Simulation summary

## rhombohedral BiSrRaAsO₆ (R3)
DFT-PBEsol results
volume per atom: 14 Å^3/atom

## zinc blende CuO, [110] axis strained uniaxially by -1.2%
MS-B86bl results
volume per atom: 11 Å^3/atom
experimental value: unstrained CuO (C2/c): volume = 10.13 Å³/atom (diffraction)

## rhombohedral GaBa (R3̄m), [112̄0] axis strained uniaxially by +1.5%
DFT-HSE06 results
volume per atom: 40 Å^3/atom

## trigonal ordered Hf₀.₅Zr₁.₅SnN (P3m1)
MACE-MPA-0 (machine-learned potential) results
volume per atom: 17 Å^3/atom

## monoclinic In₄N₂S₂Se (C2/m)
PET-OMat-S (machine-learned potential) results
volume per atom: 21 Å^3/atom

## B4NAs3 (Pmm2)
DFT-PBEsol results
volume per atom: 11 Å^3/atom

## ZrIrCuZn (I-4m2)
BEEF-vdW results
volume per atom: 16 Å^3/atom

## rhombohedral SrRaSe₂ (R3̄m)
optB88-vdW results
volume per atom: 35 Å^3/atom

## ScRu2P2 (I4/mmm)
PET-MAD-S 1.6 (machine-learned potential) results
volume per atom: 15 Å^3/atom

## In3Bi2 (P-3m1)
SOGGA11 results
volume per atom: 32 Å^3/atom

## monoclinic BaSiSe₃ (C2/m)
DFT-PBEsol results
volume per atom: 28 Å^3/atom

## monoclinic TaNO (C2/m), (001) plane strained biaxially by -0.8%
CHGNet 0.3.0+D3(BJ) (machine-learned potential) results
volume per atom: 13 Å^3/atom
experimental value: unstrained TaNO (C2/m): volume = 13.51 Å³/atom (diffraction)

## tetragonal HfSiS₄ (I4₁/amd)
DFT-PBEsol results
volume per atom: 20 Å^3/atom

## monoclinic ordered LaAlSe₀.₅S₁.₅ (Pm)
DFT-HSE06 results
volume per atom: 22 Å^3/atom

## orthorhombic TaHf₃C₄ (Cmmm)
r²SCAN+rVV10 results
volume per atom: 12 Å^3/atom

## rock salt YAs (Fm3̄m)
DFT (LDA) results
volume per atom: 23 Å^3/atom
experimental value: volume = 24.21 Å³/atom (diffraction)